Calculated properties

Calculations on ordered Al0.75In0.25As in P-43m, no. 215 with PET-MAD-S 1.6 (machine-learned potential) (remark: without LO-TO splitting) yield a highest zone-center phonon frequency of 361 cm-1. With r2SCAN+D3(BJ)-ATM, we obtain for Ga2AlPAs2 in P3m1, no. 156 a static dielectric constant of 11.6. Calculations on KCrSSe in R3m, no. 160 with PET-OMat-S (machine-learned potential) yield an elastic constant C44 of 28.14 GPa, a Poisson's ratio (Hill average) of 0.241, a longitudinal speed of sound in a polycrystal of 4.864 km/s, a transverse speed of sound in a polycrystal of 2.842 km/s and an elastic Debye temperature of 333.6 K. Calculations on ordered Al0.75In0.25N in Amm2, no. 38 (Ima2 atomic arrangement) with SCAN (remark: doubtful: it includes the strain energy of another functional's geometry) yield a formation energy of -1.20 eV/atom. With PBEsol, we obtain for GaPO4 in C2221 (+1.6% uniaxial strain along [010], other dimensions held) a mean distance to the nearest neighbour of 1.589 Å, a shortest distance from P to its first shell of neighbours of 1.541 Å and a longest distance from P to its first shell of neighbours of 1.543 Å. Calculations on ordered Sn0.5Ge0.25Si0.25O2 in Pm, no. 6 (-1.5% biaxial strain parallel to (001)) with revTPSS yield a hole mass (harmonic mean over directions) of 1.733 m_e. With rigid-ion Morse (force field), we obtain for ZrO2 in P42/nmc (-1.2% uniaxial strain along [001]) (remark: doubtful: this method may have relaxed the cell to another structure than the given one; without LO-TO splitting) a highest zone-center phonon frequency of 748 cm-1. Experimentally, unstrained ZrO2 (tetragonal, P42/nmc) has a highest zone-centre phonon of 648 cm⁻¹ (powder, Raman spectroscopy). With r2SCAN, we obtain for Mn2PtPd5 in P4/mmm, no. 123 a formation energy of -0.40 eV/atom. With WC, we obtain for ordered Hf0.5Zr0.5Se2 in Cmmm, no. 65 (remark: doubtful: it includes the strain energy of another functional's geometry) an energy relative to the P-4m2 structure of -110.1 meV/atom. With PBEsol, we obtain for ordered Ga0.5Al0.5N in P3m1, no. 156 (+0.8% biaxial strain parallel to (0001)) a static dielectric constant of 9.6. With PBE, we obtain for AuCu3-type ScPd3 a formation energy of -0.84 eV/atom. With revTPSS, we obtain for Zr2CSn MAX phase in P63/mmc a density of states within about 0.2 eV of the Fermi level of 0.398 states/eV per atom. Calculations on CoNi6Cu in P4/mmm, no. 123 (+1.6% uniaxial deformation along [001]) with PBEsol yield a calculated band gap of 0.00 eV. Calculations on MgCu2O3 in Cmc2_1, no. 36 with PBE yield a density of 4.611 g/cm³, a mean distance to the nearest neighbour of 1.968 Å, a lattice constant a of 3.287 Å, a lattice constant b of 16.61 Å, a lattice constant c of 5.260 Å and a mean distance from the Cu site to its 4 nearest neighbours of 1.979 Å. Calculations on ordered Si0.5Ge0.5 in R3m, no. 160 (+1% biaxial strain parallel to (11-20)) with PBEsol yield a strain normal to the (11-20) plane of -0.456 %. Calculations on CdI2-type platinum(IV) selenide (under an applied pressure of 2 GPa) with PBE+D3(BJ) yield a volume of 19.2 Å³/atom. Measurements on PtSe2 (P-3m1) at ambient pressure find a volume of 20.18 Å³/atom (diffraction). Calculations on a sheet of AuGaBr4 with PBE (remark: doubtful) yield a hole mass (harmonic mean over directions) of 1.971 m_e. With PET-MAD-S 1.6+D3(BJ) (machine-learned potential), we obtain for Hf2ZrSe6 in P-31m, no. 162 (under an applied pressure of 6 GPa) a volume of 22.2 Å³/atom. Calculations on chalcopyrite cadmium germanium diarsenide (+1.5% biaxial strain parallel to (001)) with PBEsol yield a lowest optical phonon at the zone centre (negative if imaginary) of 42.61 cm⁻¹. Calculations on Sn3ReS4Se4 in P3m1 (at 4 GPa) with optB88-vdW yield a density of states within about 0.4 eV of the Fermi level of 0.394 states/eV per atom. Calculations on TaAlN2 in P-3m1, no. 164 with PBE yield a density of states within about 0.2 eV of the Fermi level of 0.219 states/eV per atom and a mean Fermi velocity of 5.157 10⁵ m/s. With r2SCAN, we obtain for ordered In0.75Ga0.25P in Cm, no. 8 (+0.5% uniaxial deformation along [001]) a volume of 24.4 Å³/atom. Calculations on In2AlPAs2 in Cm, no. 8 (+0.8% uniaxial deformation along [010]) with vdW-DF yield a hole mass (harmonic mean over directions) of 0.172 m_e. Calculations on TaVSe5 in I4mm, no. 107 (under an applied pressure of 4 GPa) with CHGNet 0.3.0 (machine-learned potential) yield a volume of 32.4 Å³/atom.